DFT results

GGA-PBEsol run on Al4As3P (P-43m) finished: mean atomic volume = 22.3 Å^3/atom
bond-order (force field) run on zinc-blende CdTe (F-43m), +1% biaxial strain in the (001) plane finished: mean atomic volume = 34.4 Å^3/atom; vs experimental value: unstrained CdTe (F-43m): volume 34.01 Å³/atom (diffraction)